Calculated properties

| Crystal | Symmetry | Theory | Remark | Formation energy per atom [eV/atom] | measured |
|---|---|---|---|---|---|
| Zr3MoRu2Si3 | Amm2, no. 38 | GGA-PBEsol | - | -0.92 | - |
| dimolybdenum carbide (Mo2C) | Pbcn, no. 60 | HSE | doubtful: it includes the strain energy of another functional's geometry | -0.15 | formation enthalpy -0.181 eV/atom (orthorhombic, 298 K) |
| N2SI2 | P2_1/c, no. 14 | MS1 | doubtful: it includes the strain energy of another functional's geometry | 0.60 | - |
| Mn2AuC | R-3m, no. 166 | HSE | doubtful: it includes the strain energy of another functional's geometry | 0.23 | - |
| CaPd4Ga6 | P-6m2, no. 187 | HSE | - | -0.71 | - |
| Cu8P | I4/mmm, no. 139 | r²SCAN | - | 0.01 | - |
| Co3PtCu8Al2 | Pm, no. 6 | HSE | doubtful: the cell isn't fully relaxed | -0.12 | - |
| Y4P3Sb | Cmmm | GGA-PBEsol | - | -1.53 | - |
| Y2Zn3 | Cmcm, no. 63 | PET-MAD-S 1.6 (machine-learned potential) | - | -0.43 | - |
| Pd8Si2S | C2/m, no. 12 | r²SCAN | - | -0.49 | - |
| Co8NiAg | P3m1, no. 156 | optB86b-vdW | doubtful: it includes the strain energy of another functional's geometry | 0.12 | - |
| Sc2Bi2Se4TeS | C2/m, no. 12 | r²SCAN+rVV10 | - | -1.08 | - |
| TiNb2CN2 | I4/mmm, no. 139 | r²SCAN+SOC | doubtful: it includes the strain energy of another functional's geometry | -1.21 | - |
| NbWS3Se | P2_1/m, no. 11 | r²SCAN+rVV10+SOC | doubtful: it includes the strain energy of another functional's geometry | -1.04 | - |
| W5MoNi2 | P-4m2 | GGA-PBEsol | - | 0.10 | - |
| D1a MoNi4 | - | LDA | doubtful: it includes the strain energy of another functional's geometry | -0.12 | - |
| Ti12CuNi3 | I4/mmm, no. 139 | GGA-PBEsol | - | -0.17 | - |
| CoPt | I4_1/amd, no. 141 | SevenNet-l3i5 (machine-learned potential) | - | -0.09 | CoPt (P4/mmm): formation enthalpy -25 kJ/mol (thermochemical compilation) |
| TaRuCu2 | I4/mmm, no. 139 | N12 | doubtful: it includes the strain energy of another functional's geometry | -0.06 | - |
| Sc3Ir2Ni | P4/mmm, no. 123 | PET-OMat-S (machine-learned potential) | - | -0.85 | - |
| Hg4Ag4Pd | I4/mmm | MACE-MPA-0 (machine-learned potential) | - | 0.01 | - |
| Ag4TeSe3S2 | Cm, no. 8 | SG4 | - | 0.04 | - |
| Ba4Sr3CaTe8 | R-3m, no. 166 | TM | doubtful: it includes the strain energy of another functional's geometry | -1.81 | - |
| Ba2NiO4 | I4/mmm, no. 139 | GGA-PBEsol | - | -1.95 | - |
| RuAgF6 | P-31c, no. 163 | GGA-PBEsol | - | -1.59 | - |
| Mg2CdHgZn2Te6 | C2, no. 5 | WC | doubtful: it includes the strain energy of another functional's geometry | -0.49 | - |
| Zr2NiGeSi | C2/m | r²SCAN | - | -0.92 | - |
| Sc2Co3CuAu3 | Cm | r²SCAN | - | -0.41 | - |
| calcium nitride fluoride (Ca2NF) | Fd-3m, no. 227 | PET-MAD-S 1.6 (machine-learned potential) | - | -2.28 | - |
| wolframite-type GaTaO4 | P2/c | MACE-MPA-0 (machine-learned potential) | - | -2.60 | - |
| ZnSe | R3m | mBEEF | doubtful: it includes the strain energy of another functional's geometry | -0.74 | ZnSe (F-43m): formation enthalpy -163 kJ/mol, or -0.8447 eV/atom (298 K) |
| MgAu2Ga | P6_3/mmc, no. 194 | LDA | doubtful: it includes the strain energy of another functional's geometry | -0.44 | - |